Calculated properties

formula  space group  experimental value  theory  result
chalcopyrite MgSiAs2  -  band gap = 1.83 eV  LAK  computed smallest direct gap 1.760 eV
Ti2Pd2Cu2InAl  P-4m2  -  BEEF-vdW  volume 15.6 Å³/atom
Ta2NbPt  P4/mmm  -  DFT (PBEsol)  volume 16.8 Å³/atom
LuTeCl  P4/nmm  -  SevenNet-l3i5 (machine-learned potential)  bulk modulus 70 GPa
hexagonal Y2Au2Te  P-6m2  -  HSE06 hybrid DFT  bulk modulus 69 GPa
tetragonal Ca4PbTe5  I4/mmm  -  PET-OMAD-S (machine-learned potential)  elastic constant C44 15.57 GPa; Poisson's ratio (Hill average) 0.253; longitudinal speed of sound in a polycrystal 3.711 km/s; transverse speed of sound in a polycrystal 2.134 km/s; elastic Debye temperature 222.9 K
SrRh2GeP  I4mm  -  DFT (PBEsol)  density 7.492 g/cm³; mean distance to the nearest neighbour 2.537 Å; lattice constant a 4.058 Å; lattice constant c 10.69 Å; mean distance from the Sr site to its 20 nearest neighbours 3.418 Å
orthorhombic HfPbO4  Pmmm  -  DFT (PBEsol)  energy of formation -2.17 eV/atom
tetragonal RuRh4Ti5  P4/mmm  -  OFR2  density of states within about 0.2 eV of the Fermi level 1.138 states/eV per atom
KLi2Sb  R3m  -  BLYP  shear modulus (Hill average) 9.58 GPa; Young's modulus (Hill average) 23.90 GPa; elastic constant C11 47.85 GPa; elastic constant C12 7.24 GPa; elastic constant C13 0.55 GPa
rhombohedral CuGeAsTe  R3m  -  PET-OMAD-S (machine-learned potential)  bulk modulus 61 GPa
AlB2-type MnB2  -  ordered moment = 2.6 μB (powder, for Mn, neutron diffraction)  r2SCAN+rVV10  density of states within about 0.4 eV of the Fermi level 0.144 states/eV per atom; largest spin moment on one atom 2.965 μB